First-principles data

Ag16FeAl7B8O32 [P1, #1] by r2SCAN => ΔHf -1.78 eV per atom
CsPd2AlGe [I4/mmm] by r2SCAN+rVV10 => elastic shear modulus 18 GPa, Young modulus 46 GPa
Ti9Ni7Ge8 [Pm, #6] by r2SCAN => B0 164 GPa
ordered Ba0.5Sr1.5InO3Cl [P21, #4] by r2SCAN => B0 78 GPa
Zr6Co5As7 [P3m1] by r2SCAN => net magnetic moment μ 0.00 Bohr magnetons per atom
ordered BTe0.5Se0.5 [R3m, #160] by r2SCAN => net magnetic moment μ 0.00 Bohr magnetons per atom
Ti3B5O [P-3m1, #164], (0001)-oriented surface by r2SCAN => γ_surf 0.04 J/m2
PuO2(SO4) [P-1, #2] by r2SCAN+rVV10 => elastic shear modulus 23 GPa, Young modulus 57 GPa
Ca2Hg3CdO6 [C2/m] by HSE06 => calculated minimum direct band gap 3.50 eV
CuIn(CO3)2 [R-3, #148] by HSE06 => net magnetic moment μ 0.00 Bohr magnetons per atom
PdCu2Be3 [P-3m1, #164] by r2SCAN+rVV10 => mean atomic volume 10.1 Å³ per atom
RhSiTe [Pbca] by r2SCAN+rVV10 => elastic shear modulus 86 GPa, Young modulus 212 GPa
CoRhAs [Pnma, #62] by r2SCAN => elastic shear modulus 63 GPa, Young modulus 172 GPa
B5CN4 [Pmma, #51], (103)-oriented surface by r2SCAN => vacuum work function 4.50 eV
AgMgGe22O46 [P2/m, #10] by r2SCANh => mean atomic volume 9.6 Å³ per atom
Cr5B3 [I4/mcm, #140] by r2SCAN => mean atomic volume 9.0 Å³ per atom; vs lab value: volume = 9.18 Å³/atom (diffraction)
LaYO2F2 [R3m, #160], (0001)-oriented surface by r2SCAN => γ_surf 0.49 J/m2
Lu2Co2Ga [Immm] by PBEsol => B0 118 GPa
Cd2Zn2PSeSBr [P21, #4] by r2SCAN => calculated density 4.81 g/cm3, energy above the convex hull of competing phases 33 meV per atom, cohesive energy 2.59 eV per atom
Cr46Rh7Al6 [I4/mmm, #139] by r2SCAN => calculated density 7.04 g/cm3, energy above the convex hull of competing phases 50 meV per atom, cohesive energy 3.92 eV per atom, DOS at the Fermi level 0.26 per eV per atom
ScRh2Si2 [I4/mmm, #139], (001)-oriented surface by r2SCAN => adsorption energy of intact H2 (r²SCAN) -0.18 eV
Ge2P2Se6 [P21/c, #14] by r2SCAN+D4 => elastic shear modulus 12 GPa, Young modulus 29 GPa
Sc2Ge2O7 [Fd-3m, #227], carriers: electrons by HSE06 with spin-orbit coupling where it matters, at 300 K => density of states effective mass for electrons mde with the HSE06 hybrid functional 5.89 m_0
MoTeF12 [P21/m, #11] by r2SCAN+rVV10 => elastic shear modulus 10 GPa, Young modulus 23 GPa
D019 Fe3Ge [P63/mmc], (10-10) surface by r2SCAN => vacuum work function 4.65 eV
ordered ZnSnSb0.5P1.5 [C2, #5] by DD-RSH-CAM with spin-orbit coupling => calculated VBM–CBM gap 0.98 eV
Ni2GaSb [Pmn21] by r2SCAN+rVV10 => net magnetic moment μ 0.00 Bohr magnetons per atom
GaCrV3MoO9 [P321] by HSE06 (remark: the magnetic order is undecided) => site magnetic moment (max.) 2.44 μB, magnetisation μ0M 0.00 T
Bi2MgCdZnI12 [P312, #149] by r2SCAN => B0 10 GPa
Hf4Ta2Sn3C4 [P63/mmc, #194] by r2SCAN => calculated density 11.95 g/cm3, energy above the convex hull of competing phases 64 meV per atom, cohesive energy 6.98 eV per atom, DOS at the Fermi level 0.25 per eV per atom
LuCo [Pm-3m, #221] by r2SCAN => root-mean-square band velocity at EF 5.46 10⁵ m/s, plasma frequency along the a axis 3.66 eV, plasma frequency along the b axis 3.66 eV, c-axis plasma energy ħω_p 3.66 eV
Na2DyReO6 [P21/c, #14] by PBE0 (remark: 4f moments left out) => net magnetic moment μ 0.00 Bohr magnetons per atom